DFT results

Compound; Symmetry; Case; Theory; Remark; Result; experimental value
Sc2Ti2O7; C2/m; neutral Sc vacancy, Sc-rich; r2SCAN; -; formation energy 13.56 eV; -
dicalcium stannate; Pbam, No. 55; -; HSE06; -; calculated electronic band gap 4.53 eV; band gap = 5.05 eV
MgNi2O3(O2); Cmcm; (010) surface; r2SCAN; -; surface energy γ 0.42 J/m^2; -
HoFe6Ge6; Cmcm, No. 63; -; r2SCAN; -; cell volume per atom 14.2 Å³ per atom; -
In2BiAs; I-42d, No. 122; -; r2SCAN+rVV10; -; "shear elastic modulus 22 GPa; E 57 GPa"; -
Zn2Al2S5; P21, No. 4; -; r2SCAN; -; "hydrogenic donor binding energy 76.6 meV; donor Bohr radius 12.4 Å; effective static dielectric constant seen by a point charge 7.6"; -
Cu2Ga2Se3S; C2, No. 5; -; r2SCAN; -; cell volume per atom 20.9 Å³ per atom; -
strontium selenate (011); P21/c, No. 14; -; r2SCAN; -; surface energy γ 0.37 J/m^2; -
Zr2AlN MAX phase; -; -; PBEsol; -; calculated electronic band gap 0.00 eV; -
FeCo3B4 (012); Pm, No. 6; -; the study of adsorption in BEEF-vdW (on RPBE's structures); -; "BEEF-vdW ensemble uncertainty in the H adsorption energy 0.06 eV; Bayesian error estimate for the CO adsorption energy (BEEF-vdW) 0.13 eV; standard deviation of E_ads(H) − E_ads(CO) over the BEEF-vdW ensemble 0.13 eV"; -
silicon(IV) selenide; Fdd2, No. 43; -; r2SCAN+rVV10; -; cell volume per atom 27.5 Å³ per atom; SiSe2 (Ibam): volume = 28.28 Å³/atom (diffraction)
Lu3MgCo2; P4/mmm; -; r2SCAN; -; E_f -0.20 eV atom⁻¹; -
γ-tritin tetranitride; -; -; r2SCAN+rVV10; -; "electron effective mass for density of states calculations 0.12 mₑ; hole DOS mass 15.57 mₑ; smallest vertical gap to the next band up among states near the conduction band edge 1.27 eV; smallest principal value of the conduction-band effective mass tensor 0.13 mₑ; largest principal value of the conduction-band effective mass tensor 0.13 mₑ; splitting between the spin-up and spin-down conduction band minima 0.00 eV"; -
Cu2Ag3Al; P-62m, No. 189; -; r2SCAN; -; "density 8.85 g/cc; formation energy ΔE_cp relative to the most competing phases 143 meV/atom; cohesive energy per atom 3.30 eV atom⁻¹; DOS(E_F) 0.26 per eV per atom"; -
pyrophanite (manganese metatitanate); -; ion: O, by: vacancy, directions: 1; a learned potential (on structures that it relaxed and DFT didn't); -; E_m(V_O) along the lowest-barrier path (MLIP) 0.83 eV; -
CuGeAsTe; Pca21; -; r2SCAN; -; "density 5.79 g/cc; formation energy ΔE_cp relative to the most competing phases 26 meV/atom; cohesive energy per atom 3.30 eV atom⁻¹"; -
Tl3BS3; P21/m, No. 11; -; r2SCAN+rVV10; -; "average sound velocity v_m 1.24 km/s; highest acoustic velocity v_max over all propagation directions 2.58 km/s; minimum acoustic velocity v_min over all propagation directions 0.82 km/s; Z_ac (polycrystalline) 15.7 MRayl; amorphous limit of the lattice thermal conductivity at 300 K from the Cahill model 0.29 W/(m K)"; -
LaIr2Zn2 (112); I4/mmm, No. 139; -; learned potential, on a structure that it relaxed and DFT didn't; -; H adsorption energy from a machine-learned potential (geometry optimized with that potential, not DFT) -0.57 eV; -
Sc4As3S (010); Cmmm, No. 65; -; r2SCAN+rVV10; -; surface energy γ 0.90 J/m^2; -
Sr2Rh3Zn (0001); R-3m, No. 166; -; r2SCAN; -; surface energy γ 1.02 J/m^2; -
cubic perovskite barium zirconium oxide; -; -; DD-RSH-CAM with spin-orbit coupling; -; calculated smallest vertical gap relative to the band gap E_g, both from DD-RSH-CAM 0.30 eV; -
ScRh18Zn10B8; P4/mbm, No. 127; -; r2SCAN; -; K_0 209 GPa; -
Sr4BiV6MoO22; P1, No. 1; -; r2SCAN; -; "shear elastic modulus 36 GPa; E 93 GPa"; -
Pt2Se3; C2/m, No. 12; neutral Se-site vacancy, Se-rich limit; r2SCAN; -; formation energy 0.78 eV; -
CsSmO2 (0001); P63/mmc, No. 194; -; r2SCAN; 4f levels left out; VBM depth below vacuum 2.17 eV; -
Dy3Sc2S7; C2/m, No. 12; -; r2SCAN; -; E_f -2.33 eV atom⁻¹; -
Sr2Zn3Ge; Fmmm, No. 69; -; r2SCAN+rVV10; -; K_0 45 GPa; -
Fe13Ge3 (221); Pm-3m, No. 221; -; r2SCAN; -; surface energy γ 2.11 J/m^2; -
La2SnAs; R-3m; -; r2SCAN+rVV10; -; "shear elastic modulus 25 GPa; E 67 GPa"; -
Ce3As2S; Immm; -; r2SCAN; the magnetic order is undecided; "site magnetic moment (max.) 1.00 Bohr magnetons; μ_0M_s 0.00 T; absolute value of the spin polarization at E_F 0.00 %; energetic preference for ferromagnetism over the lowest-lying alternative ordering -2 meV per magnetic atom"; -
V3B2; P4/mbm, No. 127; -; PBEsol; -; magnetic moment per atom 0.00 Bohr magnetons per atom; -
SmInS3; Pmc21, No. 26; -; r2SCAN+rVV10; -; "density 5.21 g/cc; formation energy ΔE_cp relative to the most competing phases 22 meV/atom"; SmInS3 (orthorhombic, Pbam): density = 5.08 g/cm³ (directly measured density)